## Ca16CrMo15O48 in P-1
r2SCAN+U results
largest atomic moment: 2.40 μB
magnetisation: 0.02 T
lead of parallel spins over the best other order: -47 meV per magnetic atom

## GaCrO3 in C2/c
r2SCAN meta-GGA results
largest atomic moment: 2.42 μB
magnetisation: 0.00 T
lead of parallel spins over the best other order: -11 meV per magnetic atom

## NiFe2O4 in P4122
r2SCAN+U results
largest atomic moment: 3.94 μB
magnetisation: 0.32 T
lead of parallel spins over the best other order: -208 meV per magnetic atom
measured: NiFe2O4 (Fd-3m): ordered moment = 4.73 μB (for Fe, octahedral site, neutron diffraction), saturation magnetisation = 0.335 T

## monoclinic CsVTe2 in C2/c, #15
r2SCAN meta-GGA results
remark: the magnetic order is undecided
largest atomic moment: 1.98 μB
magnetisation: 0.14 T
lead of parallel spins over the best other order: 1 meV per magnetic atom

## YZrGa in P63/mmc
r2SCAN meta-GGA results
largest atomic moment: 0.89 μB
magnetisation: 0.29 T
size of the spin polarisation at Fermi level: 9 %
lead of parallel spins over the best other order: 9 meV per magnetic atom

## trigonal Ba5Co5O14 in P-3m1, #164
r2SCAN+rVV10 results
remark: the magnetic order is undecided
largest atomic moment: 2.78 μB
magnetisation: 0.40 T
lead of parallel spins over the best other order: 1 meV per magnetic atom

## orthorhombic GaTi7O16 in Immm, #71
r2SCANh results
largest atomic moment: 0.05 μB
magnetisation: 0.02 T

## CaMgBi in P4/nmm
r2SCAN+rVV10 results
remark: the magnetic order is undecided
largest atomic moment: 0.19 μB
magnetisation: 0.12 T
size of the spin polarisation at Fermi level: 37 %

## monoclinic Y3CoRh in P2_1/m, #11
r2SCAN meta-GGA results
remark: the magnetic order is undecided
largest atomic moment: 1.36 μB
magnetisation: 0.00 T
size of the spin polarisation at Fermi level: 0.00 %
lead of parallel spins over the best other order: -6 meV per magnetic atom

## SmTiGe in I4/mmm
r2SCAN meta-GGA results
remark: 4f moments left out
largest atomic moment: 1.03 μB
magnetisation: 0.34 T
size of the spin polarisation at Fermi level: 31 %
lead of parallel spins over the best other order: 21 meV per magnetic atom

## cubic Y3ScO in Pm-3m, #221
r2SCAN meta-GGA results
largest atomic moment: 0.84 μB
magnetisation: 0.00 T
size of the spin polarisation at Fermi level: 0.00 %
lead of parallel spins over the best other order: -62 meV per magnetic atom

## LiBa3Ir2O9 in P63/mmc
r2SCAN meta-GGA results
remark: the magnetic order is undecided
largest atomic moment: 0.81 μB
magnetisation: 0.00 T

## monoclinic Ni7Cu3 in C2/m, #12
r2SCAN meta-GGA results
largest atomic moment: 0.67 μB
magnetisation: 0.44 T
size of the spin polarisation at Fermi level: 60 %
lead of parallel spins over the best other order: 15 meV per magnetic atom
measured: Cu0.3Ni0.7 (alloy): saturation magnetisation = 0.17 T (150 K, 23.4 nm thick film, at 4.5 kOe, polarized neutron reflectometry)

## Ti5Al2Sn in Fmmm
r2SCAN meta-GGA results
remark: the magnetic order is undecided
largest atomic moment: 0.77 μB
magnetisation: 0.00 T
size of the spin polarisation at Fermi level: 0.00 %
lead of parallel spins over the best other order: -10 meV per magnetic atom

## rhombohedral sodium gadolinium sulfide in R-3m, #166
r2SCAN meta-GGA results
largest atomic moment: 6.97 μB
magnetisation: 0.00 T
lead of parallel spins over the best other order: -2 meV per magnetic atom
measured: saturation moment per atom = 1.8 μB (powder, 0.5 K, SQUID magnetometry)

## A15 Ta3Au in Pm-3n
r2SCAN+rVV10 results
remark: the magnetic order is undecided
largest atomic moment: 0.08 μB
magnetisation: 0.07 T
size of the spin polarisation at Fermi level: 3 %
lead of parallel spins over the best other order: 1 meV per magnetic atom

## orthorhombic Sr6Co4O13 in Cmmm, #65
r2SCAN meta-GGA results
largest atomic moment: 2.86 μB
magnetisation: 0.00 T
lead of parallel spins over the best other order: -37 meV per magnetic atom

## orthorhombic Gd2AuGe in Amm2, #38
r2SCAN meta-GGA results
largest atomic moment: 7.14 μB
magnetisation: 1.76 T
size of the spin polarisation at Fermi level: 59 %
lead of parallel spins over the best other order: 7 meV per magnetic atom

## tetragonal La2Rh4SnSb3 in P-4m2, #115
r2SCAN meta-GGA results
remark: the magnetic order is undecided
largest atomic moment: 0.38 μB
magnetisation: 0.04 T
size of the spin polarisation at Fermi level: 9 %
lead of parallel spins over the best other order: 1 meV per magnetic atom

## rhombohedral PbNiF6 in R-3, #148
HSE06 hybrid DFT results
largest atomic moment: 1.76 μB
magnetisation: 0.00 T
lead of parallel spins over the best other order: -4 meV per magnetic atom

## monoclinic Hf8NbTe7Se32 in C2/m, #12
vdW-DF-cx results
remark: the magnetic order is undecided
largest atomic moment: 0.46 μB
magnetisation: 0.01 T

## Sc7Si2Te2 in Imm2
r2SCAN meta-GGA results
largest atomic moment: 0.39 μB
magnetisation: 0.00 T
size of the spin polarisation at Fermi level: 0.00 %
lead of parallel spins over the best other order: -4 meV per magnetic atom

## wolframite-type nickel tungsten oxide
r2SCAN+U results
largest atomic moment: 1.70 μB
magnetisation: 0.00 T
lead of parallel spins over the best other order: -8 meV per magnetic atom
measured: ordered moment = 2.25 μB (single crystal, for Ni, single-crystal neutron diffraction)

## cubic La8HoCu7O24 in Pm-3m, #221
r2SCAN+U results
remark: 4f moments left out
largest atomic moment: 0.79 μB
magnetisation: 0.04 T
size of the spin polarisation at Fermi level: 21 %

## cubic Cu3Co3Te2O12 in I2_13, #199
r2SCAN+U results
largest atomic moment: 2.59 μB
magnetisation: 0.16 T
lead of parallel spins over the best other order: -9 meV per magnetic atom

## Magnéli phase V6O11
r2SCAN meta-GGA results
largest atomic moment: 1.26 μB
magnetisation: 0.55 T
size of the spin polarisation at Fermi level: 100 %
lead of parallel spins over the best other order: 13 meV per magnetic atom

## trigonal InCrTeO6 in P321, #150
r2SCAN+U+rVV10 results
remark: the magnetic order is undecided
largest atomic moment: 2.44 μB
magnetisation: 0.11 T
lead of parallel spins over the best other order: -3 meV per magnetic atom

## monoclinic manganese metagermanate
r2SCAN+U results
largest atomic moment: 4.22 μB
magnetisation: 0.00 T
lead of parallel spins over the best other order: -15 meV per magnetic atom
measured: ordered moment = 4.29 μB (for Mn, 4 K, neutron powder diffraction)

## monoclinic Lu12MnTa3O28 in C2, #5
r2SCAN meta-GGA results
remark: the magnetic order is undecided
largest atomic moment: 2.04 μB
magnetisation: 0.04 T
lead of parallel spins over the best other order: 0.0 meV per magnetic atom

## cubic V6NiGa in Pm-3, #200
r2SCAN meta-GGA results
largest atomic moment: 0.32 μB
magnetisation: 0.32 T
size of the spin polarisation at Fermi level: 40 %
lead of parallel spins over the best other order: 13 meV per magnetic atom

## tetragonal CeSnOS2 in P4/nmm, #129
r2SCAN meta-GGA results
remark: the magnetic order is undecided
largest atomic moment: 0.59 μB
magnetisation: 0.07 T
size of the spin polarisation at Fermi level: 75 %
lead of parallel spins over the best other order: 1 meV per magnetic atom

## monoclinic Rb2Mn2C12O12·2H2O in P2_1/c, #14
r2SCAN meta-GGA results
largest atomic moment: 4.16 μB
magnetisation: 0.00 T
lead of parallel spins over the best other order: -4 meV per magnetic atom